Computed values

Experimentally, Si3N4 (P63/m) has a highest zone-centre phonon of 1047 cm⁻¹ (Raman). With MACE-MPA-0 (machine-learned potential), we obtain for beta-silicon nitride (remark: without LO-TO splitting) a highest zone-center phonon of 976 cm⁻¹.
Calculations on cubic Pt3Cd in #221 (on the lattice of Pt3Zn) with RPBE (remark: doubtful) yield a mean Fermi velocity of 4.382 10⁵ m/s.
Calculations on orthorhombic titanium orthosilicate (TiSiO4) in #65 with r2SCAN meta-GGA yield a transverse speed of sound in a polycrystal of 6.148 km/s and an elastic Debye temperature of 973.8 K.
With SevenNet-l3i5+D3(BJ) (machine-learned potential), we obtain for monoclinic ordered W0.5Mo0.5SSe in #6 (-4.5% biaxial strain in the (001) plane, other dimensions held) a lowest optical phonon at the zone centre (negative if imaginary) of 111.0 cm⁻¹.
Calculations on monoclinic TaNbCN in #8 (-3.6% uniaxial strain along [010]) with DFT-LDA yield a density of states within about 0.4 eV of the Fermi level of 0.374 states/eV per atom.
With Stillinger-Weber (force field), we obtain for monoclinic ordered CdS0.25Se0.25Te0.5 in #6 (at 0.5 GPa) a volume of 30 Å³ per atom.
Calculations on RuIrCo in P3m1 (-1% uniaxial strain along [11-20]) with DFT (PBEsol) yield a magnetic moment of 0.0 μB per atom.
Calculations on monoclinic NbPtSe2Te2 in #10 with DFT-LDA (remark: doubtful: it relaxed to a cell whose proportions differ from the given one's by over 8%) yield a density of states within about 0.2 eV of the Fermi level of 0.612 states/eV per atom.
With DFT-LDA, we obtain for monoclinic Mn3WP2As2 in #6 (+2.4% biaxial strain in the (001) plane) a calculated band gap of 0.0 eV.
With DFT (PBE), we obtain for B2AlN3 in R3 a formation energy of -0.9 eV per atom.
Calculations on K2PtC2 in P-3m1 with HSE06@PBE yield a calculated band gap of 1.7 eV.
Calculations on hexagonal MgIn2HfO6 in #187 with SevenNet-l3i5 (machine-learned potential) yield a formation energy of -2.2 eV per atom.
With DFT (PBEsol), we obtain for monoclinic ordered Hf0.5Zr0.5Se2 in #7 a calculated band gap of 0.3 eV.
In experiments on CuBiS2 (Pnma), the formation enthalpy is -138.2 kJ/mol (298 K, EMF). Calculations on rhombohedral CuBiS2 in #166 with r2SCAN meta-GGA yield a formation energy of -0.2 eV per atom.
With DFT (PBE), we obtain for orthorhombic Ta2ZnSn in #47 a density of states within about 0.2 eV of the Fermi level of 0.524 states/eV per atom.
With DFT (PBEsol), we obtain for CaMgSi in P4/nmm a lowest optical phonon at the zone centre (negative if imaginary) of 139.1 cm⁻¹.
Calculations on HfCrN2 in P-6 with r2SCAN meta-GGA (remark: not the ground state; doubtful) yield a density of states within about 0.4 eV of the Fermi level of 0.433 states/eV per atom.
Calculations on rhombohedral La2WS6 in #148 with PET-OMAD-S (machine-learned potential) yield a volume of 23 Å³ per atom.
Calculations on orthorhombic KScTi2O6 in #38 with DFT (PBE) yield a hole mass (harmonic mean over directions) of 1.730 m_e.
With PBE+U, we obtain for orthorhombic Mg2NiGaO5 in #46 a lattice constant a of 13.93 Å, a lattice constant b of 5.197 Å and a lattice constant c of 5.179 Å.
With rev-vdW-DF2, we obtain for cubic BYNO (Ba2YNbO6) in #225 (-1% biaxial strain in the (111) plane) an energy relative to the unstrained cell of 2.565 meV/atom and a mean in-plane stress, positive in tension of -2.696 GPa.
Calculations on orthorhombic OsPSb in #31 with DFT (PBEsol) yield a hole mass (harmonic mean over directions) of 0.863 m_e.
Calculations on TaNbRu5Rh in Pmm2 with DFT (PBE) yield a volume of 15 Å³ per atom.
Calculations on tetragonal LuSi2TaO8 in #82 (+2.4% biaxial strain in the (001) plane, other dimensions held) with HSE06@PBE yield a calculated band gap of 5.2 eV.
With DFT-LDA, we obtain for Y2Ni2SiTe in R3m (-1% biaxial strain in the (0001) plane) a strain normal to the (0001) plane of 1.110 %.
Calculations on rhombohedral CoSnSb2 in #160 with PET-OMat-S (machine-learned potential) yield a volume of 29 Å³ per atom.
With DFT-LDA, we obtain for SnGeSe2 in R-3m (+2.4% biaxial strain in the (0001) plane, other dimensions held) an energy relative to the unstrained cell of 11.65 meV/atom and a mean in-plane stress, positive in tension of 3.174 GPa.
Calculations on orthorhombic In2AlAsSb2 in #44 (-4.5% biaxial strain in the (001) plane) with DFT (PBE) (remark: doubtful) yield an energy relative to the unstrained cell of 29.44 meV/atom.
As measured, unstrained Ag2O (Pn-3m) has a volume of 17.98 Å³/atom (diffraction). Calculations on cubic Ag2O in Pn-3m (+0.8% biaxial strain in the (001) plane) with DFT (PBEsol) yield a volume of 17 Å³ per atom.
Calculations on hexagonal FeCoSn2 in #191 with DFT (PBEsol) yield a formation energy of -0.1 eV per atom.
With LAK, we obtain for rhombohedral GaBP2 in #160 (-1.5% biaxial strain in the (0001) plane) an energy relative to the unstrained cell of 6.263 meV/atom and a mean in-plane stress, positive in tension of -3.994 GPa.
With revPBE, we obtain for a two-dimensional crystal of VSnSSe3 a work function of 5.4 eV.